Computed values

With LDA, we obtain for ScAl3N4 (space group P-43m) (at 4 GPa) a mean atomic volume of 10.9 Å^3/atom.
Calculations on Zr3NiSi4 (space group No. 6) with PBEsol yield a formation energy from the elements of -0.71 eV atom⁻¹.
With LDA, we obtain for polar orthorhombic hafnium oxide (space group No. 29) a mean atomic volume of 10.7 Å^3/atom. Experiment gives HfO2 (P21/c) a volume of 11.53 Å³/atom (diffraction).
With PBEsol, we obtain for a 2D form of ordered In0.75Ga0.25Se0.75S0.25 (in-plane εxx = εyy = -1.2%) (remark: doubtful) a conduction band minimum below the vacuum level of 4.32 eV.
Calculations on LaSbFe2O6 (space group No. 146) with rSCAN (remark: doubtful: it includes the strain energy of another functional's geometry) yield a formation energy from the elements of -2.03 eV atom⁻¹.
Calculations on rock-salt barium oxide (space group No. 225) with revPBE+D3(BJ) yield a mean atomic volume of 21.5 Å^3/atom.
With RPBE, we obtain for titanium dioxide-II a calculated minimum direct energy gap of 2.697 eV. Experiment gives TiO2 (anatase, I41/amd) a smallest direct gap of 3.5 eV.
Calculations on a sheet of PtO2 with SevenNet-l3i5 (machine-learned potential) yield a mean 2D Young's modulus of 127.2 N/m.
With PBE, we obtain for TaNbC (space group No. 164) ((11-20) plane strained biaxially by -0.75%) a mean atomic volume of 13.9 Å^3/atom.
Calculations on TbYAl4 (space group No. 191) ((11-20) plane strained biaxially by -1.2%) with PBEsol yield a unit cell dimension a of 4.488 angstrom, a unit cell dimension c of 6.839 angstrom, a D_calc of 4.908 g/cc, a mean distance to the closest neighbouring atom of 2.755 angstrom, a shortest Tb–neighbor distance in the first coordination shell of 3.085 angstrom and a distance from Tb to its farthest first-shell neighbor of 3.419 angstrom.
With LDA, we obtain for ordered Zr0.75Hf0.25O2 (space group No. 123) (at 3 GPa) (remark: doubtful) a reciprocal of the direction-averaged inverse hole effective mass of 0.706 mₑ.
With PET-OMAD-S (machine-learned potential), we obtain for TiSi2O6 (space group No. 21) ((001) plane strained biaxially by -2%) an energy difference ΔE with respect to the unstrained lattice of 3.988 meV per atom and an average in-plane stress (σxx + σyy)/2 (tensile > 0) of -1.978 GPa.
With HSE06@PBE, we obtain for Zr3GeO8 (space group No. 121) ((001) plane strained biaxially by +1.6%) a calculated band gap of 5.91 eV.
Calculations on delafossite copper aluminum oxide (space group No. 166) with r2SCAN yield a mean atomic volume of 9.9 Å^3/atom. When it is measured, the volume is 10.04 Å³/atom (diffraction).
With MACE-MPA-0 (machine-learned potential), we obtain for Hf2W3N5 (space group I4/mmm) a mean atomic volume of 11.1 Å^3/atom.
Calculations on Hf3Nb2N5 (space group R-3m) (-1% uniaxial strain along [1-100]) with r2SCAN yield a mean atomic volume of 11.1 Å^3/atom.
With PBEsol, we obtain for ordered Ta0.2Nb0.8N (space group No. 8) a mean atomic volume of 10.6 Å^3/atom.
Calculations on W2Mo (space group No. 139) with SevenNet-0 (machine-learned potential) yield a formation energy from the elements of -0.03 eV atom⁻¹.
Calculations on rutile-type tungsten dioxide with PBE yield a N(E) within ~0.2 eV of EF of 0.310 states/eV per atom.
Calculations on MgAg6Cl8 (space group No. 225) ((110) plane strained biaxially by +0.8%) with PBEsol yield a mean atomic volume of 21.4 Å^3/atom.
Calculations on PbCdSSe (space group No. 160) ((0001) plane strained biaxially by +3%) with vdW-DF-C09 yield a mean atomic volume of 25.3 Å^3/atom.
Calculations on Al3P2As (space group No. 156) with WC yield a bulk elastic modulus of 82 GPa.
Calculations on PtAuCuAl (space group No. 47) (at 9 GPa) with PBE yield a N(E) within ~0.2 eV of EF of 0.345 states/eV per atom.
With PBE, we obtain for HfTaC2 (space group No. 123) a mean atomic volume of 11.8 Å^3/atom.